We ran HSE06 on tetragonal VHfGe [No. 129] and found that its cell volume per atom is 16.4 Å3/atom. We ran HSE06 on tetragonal ordered Ba0.5Ca0.5IrN [No. 115] and found that its electronic density of states near the Fermi level (within about 0.2 eV) is 0.245 states/eV per atom. We ran PBEsol on CuAu-type In0.5Ga0.5As (+1% [001] uniaxial strain) (remark: without LO-TO splitting) and found that its ω_max(Γ) is 239 cm⁻¹. We ran r²SCAN on MgZrIrIn [F-43m] (+3% uniaxial strain along [110], other dimensions held) and found that its static ε_r is 39.2. When hexagonal AlNbZr [No. 194] is calculated with TM, the electronic density of states near the Fermi level (within about 0.2 eV) is 0.438 states/eV per atom. When tetragonal ordered HgS0.25Se0.5Te0.25 [No. 115] (lattice parameters set to Cd4SSe2Te values) is calculated with PBEsol, the average nearest-neighbor distance is 2.628 Å and the mean distance between the mercury site and the 4 closest atoms is 2.654 Å. We ran rVV10 on WFe4 [I4/mmm] (remark: doubtful: it includes the strain energy of another functional's geometry) and found that its heat of formation is 0.04 eV per atom. We ran SevenNet-0 (machine-learned potential) on tetragonal PtRh2W3 [No. 123] and found that its G_H is 55.84 GPa, its VRH Young's modulus is 159.4 GPa, its elastic stiffness coefficient c11 is 514.8 GPa, its elastic stiffness coefficient c12 is 235.8 GPa, its elastic stiffness coefficient c13 is 331.8 GPa and its elastic stiffness coefficient c33 is 469.4 GPa. We ran LDA on rhombohedral boron subphosphide [No. 166] and found that its hole effective mass m_h* harmonically averaged over directions is 0.752 m0. We ran HSE06 on tetragonal ZnRhHf4 [No. 123] ((001) in-plane biaxial strain of +2%) and found that its theoretical electronic band gap is 0.00 eV. When rhombohedral HfLa2MgO6 [No. 148] is calculated with r²SCAN (remark: without LO-TO splitting), the ω_max(Γ) is 718 cm⁻¹. We ran BEEF-vdW on tetragonal platinum monosulfide [No. 131] (-0.5% [100] uniaxial strain) and found that its frequency of the lowest Γ-point optical mode (negative values denote imaginary frequencies) is 100.6 cm⁻¹. When TaAlW2 [Fm-3m] is calculated with RPA@r2SCAN, the heat of formation is 0.13 eV per atom. When rhombohedral Li5HF4 [No. 166] is calculated with PBEsol, the hole effective mass m_h* harmonically averaged over directions is 1.479 m0, the G_H is 49.53 GPa, the VRH Young's modulus is 117.8 GPa, the elastic stiffness coefficient c11 is 135.8 GPa and the elastic stiffness coefficient c12 is 30.93 GPa. In the lab, Rb2O (Fm-3m) shows a volume of 25.52 Å³/atom (diffraction). We ran PBEsol on tetragonal dirubidium oxide [No. 136] and found that its cell volume per atom is 29.8 Å3/atom. When SrAcAlO4 [I4mm] is calculated with PBEsol, the heat of formation is -3.21 eV per atom. We ran PBEsol on CuGaSn [F-43m] and found that its electronic density of states near the Fermi level (within about 0.2 eV) is 0.357 states/eV per atom, its average band velocity magnitude at E_F is 11.59 10⁵ m/s, its G_H is 22.71 GPa, its VRH Young's modulus is 62.24 GPa, its elastic stiffness coefficient c11 is 112.5 GPa and its elastic stiffness coefficient c12 is 63.63 GPa. We ran HSE06 on monoclinic Al2Na2OSe3 [No. 5] and found that its theoretical minimum vertical band gap is 3.719 eV, its hole effective mass m_h* harmonically averaged over directions is 1.080 m0, its G_H is 15.92 GPa, its VRH Young's modulus is 41.51 GPa, its Poisson's ratio (Hill) is 0.304 and its longitudinal sound velocity v_l (polycrystalline) is 4.139 km s⁻¹. We ran r2SCAN+rVV10 on orthorhombic Mo2NbSi6 [No. 21] and found that its electronic density of states near the Fermi level (within about 0.2 eV) is 0.263 states/eV per atom. We ran LDA on rhombohedral InPd5 [No. 155] (lattice parameters set to Ag5In values) and found that its electronic density of states near the Fermi level (within about 0.2 eV) is 1.138 states/eV per atom. When BaCaBiTaO6 [R3] is calculated with r²SCAN, the theoretical minimum vertical band gap is 3.364 eV. We ran MACE-MPA-0 (machine-learned potential) on monoclinic PtSnHf2S8 [No. 12] and found that its cell volume per atom is 22.7 Å3/atom. When wolframite-type scandium orthotantalate [No. 13] ((010) in-plane biaxial strain of +0.75%) is calculated with HSE12s, the cell volume per atom is 11.6 Å3/atom. We ran PET-MAD-S 1.6 (machine-learned potential) on InGaB3As5 [Cm] and found that its cell volume per atom is 17.7 Å3/atom.